Within LDA, a neutral aluminum vacancy (4-fold site) in tetragonal Al4Ba [I4/mmm] ((001) biaxial strain ε = +1.5%, 25-atom cell, Al-rich limit) is found to have a ΔEf of 1.26 eV. Within PBEsol, a molybdenum dopant on a tantalum site in orthorhombic C4Nb3Ta [Pmm2] (1 in every 4 substituted) is found to have a DOS within ~0.4 eV of EF of 0.234 states/eV per atom. Within HSE06@PBE, a sheet of BiSbSeTe2 [Pm] (1 layer) is found to have a computed band gap of 0.93 eV. Within PBEsol, the orthorhombic AlIn2PSb2(010) surface [Imm2] (t_film = 4.4 Å) is found to have an avg. NN distance rNN of 2.574 Å, a separation of the film's two opposite outermost atomic planes of 4.368 Å and a minimum atomic pair distance r_min of 2.422 Å. cubic PtSbY [F-43m] was studied in PBEsol, where its computed band gap equals 0.35 eV. Experiment gives it a band gap of 0.16 eV (high-temperature resistivity). Within LDA, the orthorhombic AlGa2N3(010) surface [Immm] (t_film = 8.3 Å) is found to have an IP of 4.87 eV. the tetragonal BiIn(100) surface [P4/nmm] (t_film = 9.9 Å) was studied in PBE, where its avg. NN distance rNN equals 3.165 Å, its separation of the film's two opposite outermost atomic planes equals 7.340 Å and its minimum atomic pair distance r_min equals 3.160 Å. Within LDA, the fcc Pd(110) surface (t_film = 8.4 Å) is found to have a DOS within ~0.2 eV of EF of 2.469 states/eV per atom. Within PBEsol, the fcc Ir(001) surface (t_film = 13.4 Å) is found to have an avg. NN distance rNN of 2.670 Å, a separation of the film's two opposite outermost atomic planes of 11.34 Å and a minimum atomic pair distance r_min of 2.642 Å. Within HSE06, monoclinic Ba2MnO3 [C2/c] (remark: not the ground state) is found to have a computed largest spacing between adjacent energy levels near the Fermi level of 2.607 eV, a computed highest occupied to lowest unoccupied eigenvalue gap of 2.607 eV and a largest local spin magnetic moment μ_spin of 3.915 μB. the tetragonal CoHf2Mn(110) surface [P4/mmm] (t_film = 6.6 Å) was studied in LDA (remark: doubtful: it includes the strain energy of another functional's geometry), where its surface formation energy equals 2.83 J m-2. trigonal MoN2W [P3m1] was studied in r2SCAN+SOC, where its DOS within ~0.4 eV of EF equals 0.639 states/eV per atom.